When NaH<sub>4</sub>N<sub>3</sub>C<sub>3</sub>O<sub>4</sub> (P-1) (uniaxially strained by -2% along [001]) is calculated with PBE+D3(BJ), the maximum distance from O to its first-shell neighbors is 1.258 Å and the average strain perpendicular to the loading direction is 0.847 %.

We ran DFT-PBE on a sheet of CdZnCl4 and found that its average in-plane Young's modulus Y<sub>2D</sub> is 31.13 N/m.

We ran DFT-r2SCAN on SnCSi<sub>6</sub> (R3m) (+1.5% equibiaxial strain in (0001), other strain components zero) (remark: doubtful) and found that its electronic density of states near the Fermi level (within about 0.2 eV) is 0.057 states/eV per atom.

We ran DFT-PBEsol on Be<sub>2</sub>Ge (Fm-3m) (remark: without LO-TO splitting) and found that its highest optical phonon frequency at Γ is 388 1/cm.

We ran DFT-PBE on wurtzite LiF (P63mc) and found that its volume is 10.3 A^3/atom. As measured, LiF (Fm-3m) has a volume of 8.17 Å³/atom (diffraction).

We ran DFT-r2SCAN on VMoTe<sub>2</sub> (P-3m1) (remark: doubtful) and found that its electronic density of states near the Fermi level (within about 0.2 eV) is 0.575 states/eV per atom, its mean Fermi velocity ⟨v<sub>F</sub>⟩ is 2.628 10⁵ m/s, its near-E<sub>F</sub> spin polarization is 98.48 % and its largest local magnetic moment (spin contribution) is 2.122 μ_B.

When MoCuCo<sub>2</sub> (P4/mmm) is calculated with SevenNet-0 (machine-learned potential) (remark: doubtful: it relaxed to a cell whose proportions differ from the given one's by over 8%), the Voigt–Reuss–Hill shear modulus is 46.09 GPa, the Young's modulus (Voigt–Reuss–Hill average) is 129.4 GPa, the elastic constant C<sub>11</sub> is 259.2 GPa, the elastic constant C<sub>12</sub> is 241.4 GPa, the elastic constant C<sub>13</sub> is 178.5 GPa and the elastic constant C<sub>33</sub> is 299.9 GPa.

When Ti3MoSi3Ge (Pm) (-1% biaxial strain in the (001) plane) is calculated with DFT-PBEsol, the maximum distance from Ti to its first-shell neighbors is 2.961 Å and the lattice strain Δd/d<sub>0</sub> of the (001) planes is 1.030 %.

When Sr2RuSnO6 (I4/m) (+0.5% biaxial strain in the (100) plane) is calculated with DFT-PBE (remark: not the ground state), the electronic density of states near the Fermi level (within about 0.2 eV) is 0.430 states/eV per atom, the near-E<sub>F</sub> spin polarization is -99.57 %, the largest local magnetic moment (spin contribution) is 1.414 μ_B, the energy relative to the unstrained structure is 0.483 meV/atom and the mean in-plane stress (negative in compression) is 1.248 GPa.

When InGaN2 (P3m1) (+2.4% uniaxial strain along [0001]) is calculated with PBE+D3, the lowest optical-branch frequency at the BZ center (negative for an imaginary mode) is 96.88 1/cm.

When GaAl<sub>2</sub>N<sub>3</sub> (C222) (at 5 GPa) is calculated with DFT-PBEsol, the volume is 10.5 A^3/atom.

When scandium orthoaluminate (R3c) is calculated with MACE-MPA-0 (machine-learned potential), the volume is 10.0 A^3/atom. Experimentally, ScAlO3 (Pnma) has a volume of 9.30 Å³/atom (diffraction).

We ran DFT-PBEsol on LaPd<sub>2</sub>Ge<sub>2</sub> (I4/mmm) (uniaxially strained by +1% along [100]) and found that its electronic density of states near the Fermi level (within about 0.2 eV) is 0.552 states/eV per atom, its energy relative to the unstrained structure is 0.583 meV/atom and its σ (uniaxial, tension positive) is 1.162 GPa.

We ran DFT-PBEsol on Mg<sub>4</sub>HfN<sub>4</sub> (P-43m) and found that its lowest optical-branch frequency at the BZ center (negative for an imaginary mode) is 200.9 1/cm, its ⟨ε<sub>∞</sub>⟩ is 5.596, its n<sub>∞</sub> (orientational average) is 2.366 and its extraordinary minus ordinary refractive index is 0.000.

We ran optB88-vdW on Mg<sub>2</sub>CdO<sub>3</sub> (Immm) (+1.5% (001) biaxial strain) and found that its harmonic average of the effective mass of holes over crystal directions is 1.264 m₀, its energy relative to the unstrained structure is 4.505 meV/atom and its mean in-plane stress (negative in compression) is 4.260 GPa.

We ran DFT-PBEsol on ordered Cd<sub>0.25</sub>Zn<sub>0.75</sub>O (Cm) (-1% (100) biaxial strain) and found that its energy relative to the unstrained structure is 1.485 meV/atom and its mean in-plane stress (negative in compression) is -1.728 GPa.

When HfZrTiSiO8 (P2) (+2% biaxial strain in the (100) plane, other dimensions held) is calculated with DFT (LDA) (remark: doubtful), the harmonic average of the effective mass of holes over crystal directions is 3.285 m₀.

We ran PBE+U on SrCr<sub>3</sub>Fe<sub>4</sub>O<sub>12</sub> (Im-3) and found that its volume is 10.7 A^3/atom.

When vanadium(III) nitride (P6<sub>3</sub>/mmc) is calculated with DFT-PBEsol, the volume is 8.4 A^3/atom. In experiments on VN (Fm-3m), the volume is 8.77 Å³/atom (diffraction).

We ran DFT-r2SCAN on Ba<sub>4</sub>PdO<sub>6</sub> (R-3c) (+2.4% (10-10) biaxial strain) and found that its harmonic average of the effective mass of holes over crystal directions is 1.427 m₀ and its mean in-plane stress (negative in compression) is 3.431 GPa.

When GeTiO<sub>4</sub> (P-3m1) (at 2 GPa) is calculated with DFT-PBE (remark: doubtful), the computed energy band gap is 2.92 eV.

When HfSSe (P3m1) (-1.5% (0001) biaxial strain) is calculated with PBE+D3(BJ), the energy relative to the unstrained structure is 5.379 meV/atom and the mean in-plane stress (negative in compression) is -2.430 GPa.

We ran DFT-r2SCAN on Li<sub>2</sub>CrO<sub>3</sub> (Cc) and found that its electronic density of states near the Fermi level (within about 0.4 eV) is 0.349 states/eV per atom, its near-E<sub>F</sub> spin polarization is 100 % and its largest local magnetic moment (spin contribution) is 1.794 μ_B.

When disilver sulfide (Cmcm) (+2.4% (100) biaxial strain) is calculated with DFT-PBEsol (remark: without LO-TO splitting), the highest optical phonon frequency at Γ is 306 1/cm.

When beta-tritin tetranitride is calculated with DFT-PBEsol (remark: doubtful: it includes the strain energy of another functional's geometry), the E<sub>f</sub> is 0.20 eV atom⁻¹.

We ran DFT-HSE06 on thortveitite (scandium pyrosilicate) (C2/m) and found that its computed energy band gap is 6.34 eV.

When LuCo<sub>4</sub>Ge<sub>2</sub> (P4<sub>2</sub>/mnm) is calculated with DFT-PBE, the E<sub>f</sub> is -0.38 eV atom⁻¹.

When ZrPdCo<sub>2</sub>Si<sub>4</sub> (Pm) (at 8 GPa) is calculated with DFT-PBE, the electronic density of states near the Fermi level (within about 0.2 eV) is 0.407 states/eV per atom.

When ordered CaHf<sub>0.5</sub>Zr<sub>0.5</sub>O<sub>3</sub> (P4/mmm) is calculated with SevenNet-0 (machine-learned potential) (remark: without LO-TO splitting), the highest optical phonon frequency at Γ is 816 1/cm.

When W5Mo (Cmmm) (-1% uniaxial strain along [100]) is calculated with DFT-PBEsol, the computed energy band gap is 0.00 eV.

When a sheet of W2TeSe3 is calculated with DFT-PBEsol (remark: doubtful), the electron affinity (EA) is 3.74 eV.

We ran DFT-PBEsol on Ag2InSn (P3m1) (-1% biaxial strain in the (0001) plane) and found that its volume is 20.7 A^3/atom.